When alpha-quartz silicon(IV) oxide (uniaxial [1-100] strain of +3%) is calculated with non-SCC DFTB (tight binding), the lowest optical phonon at the zone centre (negative if imaginary) is 91.45 cm⁻¹. We ran MACE-MPA-0 (machine-learned potential) on monoclinic sodium zinc orthosilicate [Pc] (under biaxial strain of -2.4% in the (001) plane) and found that its energy relative to the unstrained cell is 3.644 meV/atom and its mean in-plane stress, positive in tension is -1.784 GPa. When cubic CdCuMg<sub>2</sub> [Fm-3m] is calculated with SCAN, the formation energy is -0.1 eV/atom. When monoclinic ordered Ba<sub>0.25</sub>Sr<sub>0.75</sub>Pb [Cm] (under biaxial strain of -1% in the (001) plane) is calculated with PBE, the calculated band gap is 0.0 eV. When monoclinic PtS<sub>2</sub>Se<sub>2</sub>V [C2/m] is calculated with rVV10, the lattice constant a is 12.49 Å, the lattice constant b is 3.550 Å, the lattice constant c is 6.241 Å, the density is 6.346 g/cm³, the mean distance to the nearest neighbour is 2.458 Å and the β of the conventional cell is 117.7 °. We ran PET-OMat-S (machine-learned potential) on CaZrSi2 [Amm2] (+2% biaxial strain in the (001) plane, other dimensions held) and found that its energy relative to the unstrained cell is 11.06 meV/atom and its mean in-plane stress, positive in tension is 4.203 GPa. We ran PBEsol on rhombohedral CoFeNi<sub>2</sub> [R3m] (P = 1.5 GPa) and found that its change in volume is -0.683 %. When NaZnF3 (Pnma) is measured, a = 5.579, b = 7.765, c = 5.409 Å (293 K, diffraction, on the paper's own axes). When orthorhombic perovskite sodium trifluorozincate (under biaxial strain of -1.5% in the (001) plane) is calculated with r2SCAN, the lattice constant a is 5.509 Å, the lattice constant b is 7.590 Å, the lattice constant c is 5.437 Å, the density is 4.247 g/cm³, the mean distance to the nearest neighbour is 2.061 Å and the shortest distance from Na to its first shell of neighbours is 2.243 Å. We ran LDA (VWN) on orthorhombic ordered Sn<sub>0.5</sub>Ge<sub>0.5</sub>S [Pmn2<sub>1</sub>] and found that its calculated band gap is 0.7 eV. When anhydrite (CaSO4) [Cmcm] (-0.8% uniaxial strain along [100]) is calculated with PBEsol, the calculated band gap is 6.1 eV. We ran PW91 on cubic ordered AlSb<sub>0.25</sub>As<sub>0.75</sub> [P-43m] (remark: without LO-TO splitting) and found that its highest zone-center phonon is 377 cm-1. In the lab, unstrained ZnS (sphalerite, F-43m) shows a band gap of 3.54 eV (298 K). When 10H-zinc monosulfide (under biaxial strain of +1.6% in the (0001) plane) is calculated with HSE06@PBE, the calculated smallest direct gap is 3.128 eV. When tetragonal ordered AlP<sub>0.25</sub>As<sub>0.75</sub> [I-42m] is calculated with PET-OMat-S (machine-learned potential), the bulk modulus is 71 GPa. We ran PBE on monoclinic CoPdPt<sub>2</sub>Si<sub>4</sub> [Pm] and found that its density of states within about 0.2 eV of the Fermi level is 0.280 states/eV per atom. We ran SCAN on ScNbO4 [Cmmm] (+2.4% shear strain between [100] and [001]) and found that its electron effective mass is 0.87 m_e. When trigonal Al<sub>2</sub>Ge<sub>2</sub>Te<sub>5</sub> [P-3m1] (under biaxial strain of +2.4% in the (0001) plane) is calculated with rev-vdW-DF2, the lattice constant a is 4.203 Å, the lattice constant c is 16.51 Å, the density is 5.505 g/cm³, the mean distance to the nearest neighbour is 2.885 Å, the shortest distance from Te to its first shell of neighbours is 2.764 Å and the longest distance from Te to its first shell of neighbours is 3.043 Å. When unstrained Sb2Se3 (Pnma) is measured, the band gap is 1.2 eV (300 K). We ran r²SCAN+D3(BJ) on antimonselite (diantimony triselenide) (under biaxial strain of +3% in the (100) plane) and found that its calculated band gap is 1.1 eV. When monoclinic ordered Ge<sub>0.5</sub>Si<sub>0.5</sub>O<sub>2</sub> [P2<sub>1</sub>/c] (uniaxial [001] strain of +1%) is calculated with PBE, the volume is 9 Å³/atom. We ran revPBE on Cs₂CuAlCl₆ [P4/mmm] and found that its density of states within about 0.2 eV of the Fermi level is 0.096 states/eV per atom. We ran PBEsol on CoAl2 [P-3m1] (at 4 GPa) and found that its magnetic moment is 0.1 μB/atom. We ran MACE-MPA-0 (machine-learned potential) on tetragonal NiSi<sub>2</sub>Zr [P4/mmm] and found that its elastic constant C44 is 75.44 GPa, its Poisson's ratio (Hill average) is 0.336, its longitudinal speed of sound in a polycrystal is 6.364 km/s, its transverse speed of sound in a polycrystal is 3.166 km/s and its elastic Debye temperature is 435.9 K. We ran LDA on monoclinic GaIn<sub>5</sub>Sb<sub>6</sub> [C2/m] (remark: doubtful) and found that its density of states within about 0.4 eV of the Fermi level is 0.549 states/eV per atom. We ran HSE06@PBE on a free-standing 2D crystal of stannous sulfide (ε<sub>biax</sub> = -1.5% in plane) and found that its calculated smallest direct gap is 1.827 eV. In experiments on GaN (P63mc), the volume is 11.52 Å³/atom (diffraction). We ran PBE+D3 on cubic gallium mononitride and found that its volume is 12 Å³/atom.